First-principles data

G0W0 with spin-orbit coupling gives double perovskite barium yttrium tantalate (Fm-3m) a theoretical band gap of 5.5 eV. When it is measured, the band gap is 4.6 eV (powder, diffuse reflectance).

Meep, on r2SCAN+rVV10 predicts that 1T-cobalt ditelluride has a wire-grid extinction ratio at 365 nm of 24.5 dB and a wire-grid transmittance at 365 nm of 65 %.

r²SCAN predicts that ordered BeTe0.75Se0.25 (P-4m2) has a net magnetic moment of 0.0 μB/atom.

Boltzmann equation in r2SCAN, with Te's mass set to 32 predicts that Cu2MgSnTe4 (I-42m) (temperature: 300, mass of: Te, mass: 32.0) has a share of the lattice thermal conductivity that is tunnelling between modes at 300 K by the Boltzmann equation in r2SCAN, with one element's mass changed of 1.42 %, a share of the heat-carrying phonons' scattering that is by four-phonon collisions at 300 K by the Boltzmann equation in r2SCAN, with one element's mass changed of 20.2 %, a free path beyond which half of the heat is carried at 300 K by the Boltzmann equation in r2SCAN, with one element's mass changed of 139.9 nm, a lattice thermal conductivity along a at 300 K by the Boltzmann equation in r2SCAN, with one element's mass changed of 7.23 W/(m K), a lattice thermal conductivity along b at 300 K by the Boltzmann equation in r2SCAN, with one element's mass changed of 7.23 W/(m K) and a lattice thermal conductivity along c at 300 K by the Boltzmann equation in r2SCAN, with one element's mass changed of 6.26 W/(m K).

r2SCAN with the gap of HSE06, with independent particles gives V2F7 (Imma) a film's extinction coefficient k at 365 nm of 0.22 and a film's refractive index n at 365 nm of 1.49.

r²SCAN predicts that LuRuH3 (Cmcm) has a net magnetic moment of 0.0 μB/atom.

HSE gives keatite silica a theoretical least direct gap of 7.61 eV. When SiO2 (P42/mnm) is measured, the optical gap is 8.75 eV (single crystal, 290 K, optical absorption threshold).

isotropic Eliashberg theory in r2SCAN gives YCu2 (Imma) a superconducting temperature by isotropic Eliashberg theory in r2SCAN, with any correction for spin-orbit coupling of 0.7 K.

Boltzmann equation in r2SCAN, with Sb's mass set to 74.9 gives ordered MgSiSb0.5P1.5 (C2) (temperature: 300, grain: 20, mass of: Sb, mass: 74.9) a mean lattice thermal conductivity at 300 K by the Boltzmann equation in r2SCAN, with one element's mass changed of 15.63 W/(m K), a lattice thermal conductivity in its best direction at 300 K by the Boltzmann equation in r2SCAN, with one element's mass changed of 17.18 W/(m K), a lattice thermal conductivity in its worst direction at 300 K by the Boltzmann equation in r2SCAN, with one element's mass changed of 14.53 W/(m K), a ratio of the best direction's lattice thermal conductivity to the worst's at 300 K by the Boltzmann equation in r2SCAN, with one element's mass changed of 1.18, a mean lattice thermal conductivity with one isotope of each element at 300 K by the Boltzmann equation in r2SCAN, with one element's mass changed of 15.90 W/(m K) and a mean width of the phonons, as a share of their frequency, at 300 K by the Boltzmann equation in r2SCAN, with one element's mass changed of 0.74 %.

r²SCAN gives Bi2IrO6 (P42/mnm) a net magnetic moment of 0.0 μB/atom.

r2SCANh gives chalcopyrite copper aluminum ditelluride a static dielectric constant of 9.

r2SCAN+U gives CeVO4F (Pnma) (temperature: 300) a lattice thermal conductivity in its best direction at 300 K by the Boltzmann equation in r2SCAN+U of 1.84 W/(m K), a mean lattice thermal conductivity with one isotope of each element at 300 K by the Boltzmann equation in r2SCAN+U of 1.67 W/(m K), a share of the heat-carrying phonons' scattering that is by four-phonon collisions at 300 K by the Boltzmann equation in r2SCAN+U of 23.4 %, a free path beyond which half of the heat is carried at 300 K by the Boltzmann equation in r2SCAN+U of 5.6 nm, a lattice thermal conductivity along a at 300 K by the Boltzmann equation in r2SCAN+U of 1.84 W/(m K) and a lattice thermal conductivity along b at 300 K by the Boltzmann equation in r2SCAN+U of 1.38 W/(m K).